DFT-PBE run on MoSi2C3 (P3m1) finished: energy of formation = 0.09 eV per atom
MACE-MPA-0 (machine-learned potential) run on Ru4RhCoAl6 (P4mm) finished: energy of formation = -0.75 eV per atom
DFT-PBEsol run on HfZrGe2O8 (P2) finished: energy of formation = -2.58 eV per atom
MS2 run on NbWS2Se2 (Cm) (remark: doubtful: it includes the strain energy of another functional's geometry) finished: energy of formation = -0.84 eV per atom
DFT-PBEsol run on Ru2Co3AgAl6 (P-3m1) (remark: doubtful: it includes the strain energy of another functional's geometry) finished: energy of formation = -0.47 eV per atom
DFT-r2SCAN run on TaVN2 (Cm) finished: energy of formation = -1.25 eV per atom
SevenNet-l3i5+D3(BJ) (machine-learned potential) run on cadmium metaarsenate (P-31m) finished: energy of formation = -1.31 eV per atom
DFT-r2SCAN run on LuYO3 (C2/m) finished: energy of formation = -3.85 eV per atom
DFT-PBE run on ordered Hf0.5Ti0.5O2 (P2/c) finished: energy of formation = -3.24 eV per atom [observed: HfTiO4 (orthorhombic alpha-PbO2 type, disordered, Pbcn): formation enthalpy = -2034 kJ/mol (powder, 298 K, oxide-melt solution calorimetry with tabulated oxide enthalpies)]
rev-vdW-DF2 run on 1T-PtSSe finished: energy of formation = -0.45 eV per atom
WC run on silver pertechnetate (I41/a) (remark: doubtful: it includes the strain energy of another functional's geometry) finished: energy of formation = -1.07 eV per atom
PBE+D3(BJ) run on ordered Hf0.5Zr0.5S2 (P2/m) finished: energy of formation = -1.70 eV per atom